| Compound | Symmetry | Case | experimental value | Functional | Remark | Result |
|---|---|---|---|---|---|---|
| NbScSi4 | F222 | (110) surface, 4.2 Å thick film | - | DFT-PBE | doubtful: it includes the strain energy of another functional's geometry | E_surf 1.5 J/m² |
| ordered W0.5Mo0.5SeTe | P-6m2 | - | - | optB88-vdW | - | calculated maximum gap around the Fermi energy 0.642 eV; calculated gap between the highest occupied and lowest unoccupied levels 0.642 eV |
| L11 PtCu | R-3m | (11-20) surface, 9.6 Å film | - | AM05 | doubtful: it includes the strain energy of another functional's geometry | E_surf 2.2 J/m² |
| TiTaC2 | P4/mmm | (110) surface, 4.4 Å thick film | - | DFT-PBE | - | density of electronic states g(E) within roughly 0.2 eV on either side of the Fermi level 0.364 states/eV per atom |
| zinc-blende BP | - | (110) surface, 6.4 Å thick film | - | DFT-PBEsol | - | valence band maximum below the vacuum level 5.8 eV |
| SnZrSe4 | P2/m | Bi at the Se position (Bi_Se) (next to 2 Sn and 1 Zr), 1 of 16 replaced | - | DFT-r2SCAN | doubtful: it includes the strain energy of another functional's geometry | substitution energy E_sub 1.5 eV |
| 1T-TiSe2 | P-3m1 | nanosheet, 2-layer | - | PBE+D3(BJ) | - | work function φ 5.3 eV |
| rutile MoO2 | P42/mnm | - | volume 11.02 Å³/atom (diffraction) | PET-OMAD-S (machine-learned potential) | - | V/N 11 Å³/atom |
| ordered GeS0.2Se0.4Te0.4 | Cm | (010) surface, 6.0 Å thick film | - | DFT-PBEsol | doubtful: the cell's symmetry or starting geometry may have kept it from a lower structure | valence band maximum below the vacuum level 4.8 eV |
| ThCr2Si2-type Ir2YSi2 | - | neutral Si-on-Ir antisite (Si_Ir), 25-atom simulation cell | - | r2SCAN+rVV10 | - | density of electronic states g(E) within roughly 0.4 eV on either side of the Fermi level 0.321 states/eV per atom |
| WS2 | P63/mmc | sheet, 1 layer | bulk WS2 (P63/mmc): smallest direct gap 2.0 eV (300 K, A exciton transition energy, exciton binding not added) | DFT (LDA) | - | calculated direct band gap 1.905 eV |
| MnTe | - | thin (110)-oriented layer, thickness ~10 Å, Sn replacing the outermost Mn atoms | - | DFT-PBEsol | - | work function φ 3.9 eV |
| ordered MgSn0.25Ge0.25Si0.5N2 | P1 | - | - | DFT-PBEsol | - | ε_∞ (isotropic average) 4.966; long-wavelength refractive index n_∞ averaged over polarisation directions 2.228 |
| In3ScO6 | Pc | - | - | DFT-r2SCAN | - | V/N 12 Å³/atom |
| ordered HfTa0.5Nb0.5C2 | P4/mmm | (110) surface, 4.6 Å thick film | - | DFT-PBE | - | average nearest-neighbor distance 2.204 Å; slab thickness d between the centres of the outermost atoms 2.312 Å; closest atom–atom distance 2.135 Å |
| ordered LuAl0.75Ga0.25O3 | R3 | - | - | MACE-MPA-0 (machine-learned potential) | - | ΔE_f -3.2 eV per atom |
| Na2MoO4 | I41/amd | F substituting for O, 1 in 16 | - | DFT-PBE | - | net μ_spin per cell 1 Bohr magnetons; maximum local spin moment 0.834 Bohr magnetons |
| ordered In0.5Ga0.5As0.25Sb0.75 | P1 | neutral In-on-Ga antisite (In_Ga) (next to 1 As and 3 Sb), 32-atom simulation cell | - | DFT-r2SCAN | - | mean outward displacement of first-shell atoms from the defect site 0.137 Å; maximum host-atom displacement Δr_max 0.141 Å |
| Cd2CaAs2 | P-3m1 | (11-20) surface, 6.6 Å thick film | - | WC | - | valence band maximum below the vacuum level 4.3 eV |
| Bi2O2Te | I4/mmm | - | - | DFT-PBE | doubtful: it includes the strain energy of another functional's geometry | ΔE_f -0.9 eV per atom |
| sinoite (Si2N2O) | - | (110) surface, 9.4 Å thick film | - | DFT-PBE | doubtful: it includes the strain energy of another functional's geometry | E_surf 1.8 J/m² |
| claudetite I (As2O3) | - | - | volume 15.41 Å³/atom (diffraction) | MACE-MPA-0+D3(BJ) (machine-learned potential) | - | V/N 17 Å³/atom |
| Bi7AsSe4 | P3m1 | neutral Se vacancy (site 1 of 4), 36-atom cell | - | DFT-r2SCAN | doubtful | density of electronic states g(E) within roughly 0.4 eV on either side of the Fermi level 0.322 states/eV per atom |
| VRu3Zr3Si2 | P-62m | - | - | PET-MAD-S 1.6 (machine-learned potential) | - | single-crystal elastic constant C44 92.97 GPa; Γ-point frequency of the computational cell's topmost phonon branch 365.9 1/cm |
| FeAsS | P21/c | - | band gap 0.78 eV | DFT-HSE06 | - | calculated direct band gap 1.754 eV |
| Sc2GeHfO7 | Cm | (010) surface, 8.8 Å thick film | - | BLYP | - | valence band maximum below the vacuum level 6.6 eV |
| α-MgH2 | P42/mnm | (001) surface, 13.5 Å film | - | DFT-r2SCAN | - | valence band maximum below the vacuum level 5.6 eV |
| VMoN2 | P-6m2 | (11-20) surface, 8.5 Å film | - | PET-OMAD-S (machine-learned potential) | - | E_surf 2.2 J/m² |
| Ni7Ag | Fm-3m | - | - | DFT-PBEsol | - | unit-cell parameter a 7.096 Å |
| C40 VSi2 | P6222 | - | formation enthalpy -125.6 kJ/mol (hexagonal) | DFT (LDA) | doubtful: it includes the strain energy of another functional's geometry | ΔE_f -0.6 eV per atom |
| CuPt-type In0.5Ga0.5As | - | (11-20) surface, 8.4 Å thick film | - | PBE+D3(BJ) | - | electron affinity χ 4.0 eV |
| ordered GaSe0.5S0.5 | R3m | nanosheet, 3-layer | - | PBEsol+D3(BJ) | doubtful | electron affinity χ 4.0 eV |